Calculated properties

lanthanum trialuminide (#59) by DFT-LDA => calculated band gap 0.0 eV
Cu2CdSnSe2Te2 (#42) by DFT (PBEsol) => lowest optical phonon at the zone centre (negative if imaginary) 42.06 cm⁻¹, mean lattice thermal conductivity at 300 K 4.246 W/(m K), mean lattice thermal conductivity at 300 K with a single isotope of each element 4.292 W/(m K)
KNaIn2I4 (#10) by DFT (PBEsol) => mean electronic relative permittivity 4.720, long-wavelength refractive index (mean over directions) 2.172
CaAuLi (#44), in the CaAuAg lattice by HSE06 hybrid DFT => lowest optical phonon at the zone centre (negative if imaginary) 49.15 cm⁻¹
TiZrSnS6 (#8) by HSE06+D3(BJ) => calculated smallest direct gap 1.339 eV
CuGa3As2Te2 (#115) by DFT (PBEsol) => volume 25 Å³ per atom
chalcopyrite cadmium silicon phosphide, +3.6% axial strain in the [110] direction by r2SCAN meta-GGA => energy relative to the unstrained cell 8.384 meV/atom, uniaxial stress, positive in tension 3.417 GPa
Hf4ZnAlO2 (#187) by SCAN+rVV10 (remark: doubtful: it includes the strain energy of another functional's geometry) => formation energy -1.4 eV per atom
SrAgIn2Ge (#107) by rev-vdW-DF2 => formation energy -0.4 eV per atom
FrKI2 (#166) by r2SCAN meta-GGA => volume 53 Å³ per atom
Mo3WO12 (P1), -3% biaxial strain in the (001) plane by r2SCAN meta-GGA => volume 13 Å³ per atom
InAlPAs (#9) by DFT (PBEsol) (remark: doubtful) => static dielectric constant 13
CN (#58) by HSE06+BSE => refractive index at 589 nm with excitons 2.280 [measured: CN (Pbca): refractive index 1.462 (film, at 670 nm, 100 K, two-laser interferometry)]
Cs2Na2Mg4SbAs3 (#107), biaxially strained by -2.4% in the (001) plane by r2SCAN meta-GGA (remark: without LO-TO splitting) => highest zone-center phonon frequency 355 cm⁻¹
Pb5SnTe6 (P-3m1) by r2SCAN meta-GGA (remark: without LO-TO splitting) => highest zone-center phonon frequency 126 cm⁻¹
CaOsPtSi2 (#119) by HSE12 => density of states within about 0.2 eV of the Fermi level 0.216 states/eV per atom